DFT results

With DFT (r2SCAN), we obtain for a (110)-oriented B20 PtAl surface [P2₁3, no. 198] a surface energy of 1.9 J m-2. Calculations on a (001)-oriented Tl₂Ti₂O₅ surface [C2/m, no. 12] with DFT (r2SCAN) yield an E_ads(H₂O) on a metal or metalloid ion of -0.77 eV. With r²SCANh, we obtain for Sc₃InNb₄(PO₄)₈(SO₄)₄ [P1, no. 1] a computed min. direct gap of 3.96 eV, a computed energy gap including spin-orbit interaction of 3.95 eV, a D_calc of 2.97 g cm⁻³ and a formation energy ΔE_cp relative to the most competing phases of 33 meV atom⁻¹. With DFT (r2SCAN), we obtain for Sr3Al2O6 [R3] a volume per atom of 15 Å³/atom. Calculations on Nd2N [R-3m] with r²SCAN+rVV10 yield a D_calc of 6.95 g cm⁻³, a formation energy ΔE_cp relative to the most competing phases of 47 meV atom⁻¹ and a N(E_F) of 0.36 per eV per atom. Calculations on NiAs-type vanadium monophosphide (spin polarisation off) with DFT (r2SCAN) yield a ΔH_f of -0.9 eV/atom. Experimentally, VP (P63/mmc) has a formation enthalpy of -255.2 kJ/mol, or -1.322 eV/atom (298 K). With r²SCAN+rVV10, we obtain for Rb₄BaI₆ [R-3c, no. 167] a shear modulus of 6 GPa and a Young's modulus of 15 GPa. With hybrid DFT (HSE06), we obtain for double perovskite strontium aluminum niobate a magnetic moment of 0.0 Bohr magnetons per atom. With DFT (r2SCAN), we obtain for a (010)-oriented EuAuHg₂ surface [Cmcm, no. 63] (remark: on (010), next to Au and Eu) a r2SCAN H₂(g) dissociative chemisorption barrier of 0.762 eV, a dissociative chemisorption energy of H₂ with fragments on neighbouring sites at the r²SCAN level of 0.52 eV and a transition-state energy E_TS for dissociative adsorption of H₂ (r²SCAN) of 0.76 eV. With DFT (r2SCAN), we obtain for Mn₂Rh₃Al [Cmmm, no. 65] an energy cost of the most favourable interchange of two atoms of different species of 0.08 eV. Calculations on the (21-30) surface of HfRe2 [P63/mmc] with DFT (r2SCAN) yield a work function of 4.2 eV. With DFT (r2SCAN), we obtain for La16RhSi11 [P-4] a magnetic moment of 0.0 Bohr magnetons per atom. With DFT (r2SCAN), we obtain for a (301)-oriented FeNi₈ surface [I4/mmm, no. 139] a work function of 4.9 eV. With r²SCAN+rVV10, we obtain for Ca₂Pd₂Al [C2/c, no. 15] a D_calc of 4.97 g cm⁻³, a formation energy ΔE_cp relative to the most competing phases of -44 meV atom⁻¹, an E_coh of 4.18 eV/atom and a N(E_F) of 0.28 per eV per atom. Calculations on Tl2Zr3Te6 [C2/m] with DFT (r2SCAN) yield a ΔH_f of -0.9 eV/atom. Calculations on a (001)-oriented Fe₆CoSi surface [P4/mmm, no. 123] (slab: large) with DFT (r2SCAN) yield a r2SCAN-calculated nitrogen adsorption energy ΔE_N of -1.63 eV. With DFT (r2SCAN), we obtain for orthorhombic lithium magnesium nitride a computed VBM–CBM gap of 3.0 eV. Measurements on LiMgN (alloy, Fm-3m) find a band gap of 3.2 eV (photoacoustic spectroscopy). With DFT (r2SCAN), we obtain for Y₂Si₃O₉ [P6₃/mcm, no. 193] a r2SCAN-calculated ε_inf of 2.86. Calculations on tricadmium diarsenide (Cd₃As₂) [Ia-3, no. 206] with r²SCAN+rVV10 yield a magnetic moment of 0.0 Bohr magnetons per atom. With DD-RSH-CAM, as a correction to r²SCAN, we obtain for a (001)-oriented BaSm₂W₄O₁₆ surface [C2/c, no. 15] (remark: 4f levels left out) a DD-RSH-CAM ionization potential of 8.23 eV and an electron affinity χ calculated with DD-RSH-CAM of 1.14 eV. With DFT (r2SCAN), we obtain for a (10-1)-oriented Ti₇V(CO₃)₁₆ surface [P-1, no. 2] a surface energy of 0.7 J m-2. Calculations on ZrNb₃N₄ [P-6m2, no. 187] with DFT (r2SCAN) yield a computed VBM–CBM gap of 0.0 eV. With DFT (r2SCAN), we obtain for Pd6SnSbTe [I4mm] a volume per atom of 19 Å³/atom. With DFT (r2SCAN), we obtain for Mg₄Pt₂AlSi [P-6m2, no. 187] a D_calc of 6.52 g cm⁻³, a formation energy ΔE_cp relative to the most competing phases of -13 meV atom⁻¹, an E_coh of 4.03 eV/atom and a N(E_F) of 0.15 per eV per atom.